Simulation summary

FePt2Li [No. 123] by DFT-PBEsol (remark: not the ground state) => magnetic moment 0.95 μB/atom
Ga4Al2N3P3 [No. 156] by SevenNet-l3i5 (machine-learned potential) => bulk modulus B 96 GPa
Sr4Fe6TeO16 [No. 42] by DFT (r2SCAN) => magnetic moment 0.00 μB/atom
VFeC [No. 156], at 2 GPa by DFT-PBE => D(E) averaged from about 0.2 eV below to about 0.2 eV above E_F 0.936 states/eV per atom, average Fermi velocity 2.302 10⁵ m/s, spin polarisation near the Fermi level 15.95 %, highest spin magnetic moment among all atomic sites 1.015 μ_B
HfSi3CGe3 [No. 25], -1% biaxial strain in the (100) plane by PET-MAD-S 1.6 (machine-learned potential) => volume per atom 19.4 Å3/atom
TiGeSi [Fdd2] by DFT-PBEsol => unit-cell parameter a 4.876 Å, lattice parameter b 8.616 Å, c lattice constant 8.356 Å, mass density 5.622 g/cm³, average distance from each atom to its closest neighbor 2.568 Å, minimum first-shell coordination distance d_min of Si 2.568 Å
PtMoTe4 [No. 10] by rev-vdW-DF2 => volume per atom 25.8 Å3/atom
hcp Au [P63/mmc] by EAM (force field) (remark: without LO-TO splitting) => ω_max(Γ) 128 cm⁻¹
TaMoC2 [No. 12] by LAK => D(E) averaged from about 0.4 eV below to about 0.4 eV above E_F 0.397 states/eV per atom
BaPbZr2O6 [No. 6] by DFT-PBEsol => mass density 7.070 g/cm³, average distance from each atom to its closest neighbor 2.162 Å, unit-cell parameter a 4.180 Å, lattice parameter b 5.903 Å, c lattice constant 5.929 Å, conventional unit cell angle β 90.46 degrees
Nb2Cd3P4 [No. 215], on the lattice of Nb2Cd3As4 by DFT (r2SCAN) => average distance from each atom to its closest neighbor 2.594 Å, mean P-site bond distance (CN = 5) 2.616 Å
In3BP4 [No. 215] by GFN1-xTB (tight binding) => volume per atom 22.4 Å3/atom
Cd5ZnS5Se [No. 156], at 0.5 GPa by PW91 => calculated minimum vertical band gap 0.746 eV
SrCaTiMnO6 [No. 47], -1.5% biaxial strain in the (001) plane by PET-OMat-S (machine-learned potential) => E(ε) − E(0) 5.585 meV per atom, avg. in-plane stress (+ = tension) -5.285 GPa
CsBr [No. 225], on the lattice of CsCl by PW91 => electron effective mass m* 0.35 mₑ
rock salt SnS by RPBE => volume per atom 25.7 Å3/atom; vs experiment: volume 24.39 Å³/atom (diffraction)
ordered Ir2Ge0.5Si0.5 [No. 166] by DFT-PBEsol => formation enthalpy -0.23 eV per atom
LiAuO2 [No. 15] by SevenNet-0 (machine-learned potential) => formation enthalpy -0.87 eV per atom
MoV3O8 [No. 8], at 6 GPa by SevenNet-0 (machine-learned potential) => volume per atom 12.0 Å3/atom
CaSnZr2S6 [No. 123] by SCAN => calculated band gap 0.78 eV
Na4CuNiF8 [No. 140] by PBE+U => magnetic moment 0.21 μB/atom
VTiTaC3 [No. 107], +1.6% biaxial strain in the (001) plane by DFT-PBE => volume per atom 10.4 Å3/atom
ordered PtGe0.5Si0.5 [No. 6] by DFT-PBEsol => D(E) averaged from about 0.4 eV below to about 0.4 eV above E_F 0.213 states/eV per atom
ordered Hf0.4Ti0.6O2 [No. 166], at 15 GPa by DFT-PBE => unit-cell parameter a 3.455 Å, c lattice constant 41.22 Å, mass density 7.720 g/cm³, average distance from each atom to its closest neighbor 2.043 Å, minimum first-shell coordination distance d_min of Ti 1.976 Å, first-shell Ti bond distance (max.) 2.092 Å